First-principles data

Task: estimate the rSCAN result for CoNiCuAl2 (No. 156) (remark: doubtful: it includes the strain energy of another functional's geometry).
Answer: formation energy -0.23 eV/atom

Q: What does PBEsol give for spinel zinc gallate ([110] axis strained uniaxially by -1.5%)?
A: The volume is 10.3 Å³/atom.

Q: What does OFR2 give for NiAg3 (P4/mmm)?
A: The formation energy is 0.15 eV/atom.

Q: What does mBEEF give for Sr4SbPBr2 (No. 119) (pressure: 1 GPa)?
A: The volume is 33.9 Å³/atom.

Q: What does PBEsol on HSE06 bands with spin–orbit coupling give for RbInO2 (R-3m) (+3% uniaxial strain along [0001])?
A: The electron mobility at 300 K (mean over directions) is 130.2 cm²/(V s), the electron mobility at 300 K (along the stress) is 99.70 cm²/(V s) and the electron mobility at 300 K (across the stress, on average) is 145.4 cm²/(V s).

Task: estimate the HSE06 result for ScAlN2 (No. 156) (-0.8% (0001) biaxial strain).
Answer: calculated band gap 4.25 eV

Q: What does r2SCAN+rVV10 give for alpha-germanium selenide (No. 62) ([010] axis strained uniaxially by +0.5%)?
A: The energy relative to the unstrained cell is 0.097 meV/atom and the uniaxial stress, positive in tension is 0.259 GPa.

Task: estimate the DD-r2SCANH result for 2H-SnS2 (P-3m1) (-4.5% biaxial strain in the (0001) plane, other dimensions held).
Answer: calculated band gap 2.38 eV
As measured, unstrained SnS2 (2H polytype, hexagonal layered, P-3m1) has a band gap of 2.25 eV (single crystal, 300 K, FTIR optical absorption).